Computed values

Calculations on trigonal Zn3SeTe2 in P3m1 with PBEsol+D3 yield a calculated band gap of 0.55 eV. With PBE, we obtain for tetragonal NbFeCa2O6 in P4/mmm a volume of 12.1 Å³/atom. With r²SCAN, we obtain for rutile-type tungsten(IV) oxide a volume of 11.0 Å³/atom. Experiment gives WO2 (P21/c) a volume of 11.09 Å³/atom (diffraction). Calculations on hexagonal Mn2SSe in P-6m2 (+2% uniaxial strain along [1-100]) with PBEsol yield a net moment of 0.00 μB/atom.